DFT results

| compound | space group | method | result | lab value |
|---|---|---|---|---|
| Lu₄C₃ (lutetium carbide) | #220 | DFT-HSE06 | calculated minimum vertical gap between the valence and conduction bands 1.15 eV | - |
| Rb₈Ge₄Sb₄O₃S₁₃I₄ | #1 | DFT-HSE06 | calculated minimum vertical gap between the valence and conduction bands 3.11 eV | - |
| Cu₂BC₄NI₂ | #5 | DFT-HSE06 | calculated minimum vertical gap between the valence and conduction bands 0.16 eV; calculated Eg^SOC 0.16 eV | - |
| Cd2ZnGaSi2As5S | P1 | HSEsol | calculated minimum vertical gap between the valence and conduction bands 1.56 eV; calculated Eg^SOC 1.49 eV; energy above the convex hull of competing phases 20 meV atom⁻¹ | - |
| SrBe(CN₂)₂ | #68 | r2SCANh | calculated minimum vertical gap between the valence and conduction bands 5.06 eV; crystal density 3.21 g/cm3 | - |
| 2H-MoSe₂ | - | r2SCAN+D4 | calculated minimum vertical gap between the valence and conduction bands 1.49 eV | smallest direct gap 1.57 eV (300 K, A exciton transition energy, exciton binding not added) |
| GdLu₃O₆ (gadolinium lutetium oxide) | #146 | DFT-HSE06 | calculated minimum vertical gap between the valence and conduction bands 5.75 eV; calculated Eg^SOC 5.60 eV; crystal density 9.17 g/cm3; energy above the convex hull of competing phases 51 meV atom⁻¹ | - |
| LuAgMg₄S₆ (lutetium silver magnesium sulfide) | #70 | DFT-HSE06 | calculated minimum vertical gap between the valence and conduction bands 3.41 eV | - |
| ScTa₃S₆ (scandium tantalum sulfide) | #193 | DFT-HSE06 | calculated minimum vertical gap between the valence and conduction bands 0.91 eV; crystal density 6.98 g/cm3; energy above the convex hull of competing phases -51 meV atom⁻¹ | - |
| Na2VO2F | C2/m | r2SCAN+U | calculated minimum vertical gap between the valence and conduction bands 1.56 eV | - |
| delafossite LuAgO₂ | - | DFT-HSE06 | calculated minimum vertical gap between the valence and conduction bands 4.37 eV; calculated Eg^SOC 3.47 eV | - |
| Li₃Ti₃Ta₂Co₅Ge₅ | #5 | DFT-HSE06 | calculated minimum vertical gap between the valence and conduction bands 1.87 eV | - |
| Ga₂Te₅ (gallium telluride) | #87 | DFT-HSE06 | calculated minimum vertical gap between the valence and conduction bands 1.55 eV; calculated Eg^SOC 1.44 eV | Ga2Te5 (I4/m): smallest direct gap 1.36 eV (film, optical absorption corrected for scattering) |
| K₆MgBr₂Cl₆ | #225 | DFT-r2SCAN | calculated minimum vertical gap between the valence and conduction bands 5.46 eV | - |
| TiSnO4 | P-421m | DFT-HSE06 | calculated minimum vertical gap between the valence and conduction bands 3.53 eV; crystal density 5.72 g/cm3; energy above the convex hull of competing phases 52 meV atom⁻¹ | - |
| GeN₂S₂O₈F₆ | #14 | DFT-HSE06 | calculated minimum vertical gap between the valence and conduction bands 3.56 eV | - |
| Cd3Sb2O8 | C2/m | DFT-HSE06 | calculated minimum vertical gap between the valence and conduction bands 2.56 eV | - |
| LiBeSb (lithium beryllium antimonide) | #186 | DFT-HSE06 | calculated minimum vertical gap between the valence and conduction bands 1.77 eV | - |
| Rb2KBa2W2O8(AsO4) | P-1 | r2SCAN0 | calculated minimum vertical gap between the valence and conduction bands 6.51 eV | - |
| Hf2NiPdGe2 | P-4m2 | DFT-r2SCAN | calculated minimum vertical gap between the valence and conduction bands 0.50 eV | - |
| ZnGa₄Se₅ (zinc gallium selenide) | #156 | HSE06+D3 | calculated minimum vertical gap between the valence and conduction bands 1.46 eV; calculated Eg^SOC 1.44 eV; crystal density 5.26 g/cm3; energy above the convex hull of competing phases 45 meV atom⁻¹ | - |
| FeSi2 | Cmce | DFT-HSE06 | calculated minimum vertical gap between the valence and conduction bands 1.69 eV | smallest direct gap 0.85 eV (β, 298 K, optical measurements) |
| ordered Hf₀.₅Zr₀.₅O₂ | #7 | DFT-HSE06 | calculated minimum vertical gap between the valence and conduction bands 5.98 eV; crystal density 8.24 g/cm3; energy above the convex hull of competing phases 23 meV atom⁻¹ | - |
| WO₃ (tungsten oxide) | #9 | PBE0 | calculated minimum vertical gap between the valence and conduction bands 5.41 eV; crystal density 5.74 g/cm3; energy above the convex hull of competing phases 21 meV atom⁻¹ | WO3 (P21/c): smallest direct gap 3.5 eV (direct optical gap, photoelectrochemical); WO3 (monoclinic, P21/c): density 7.2 g/cm³ |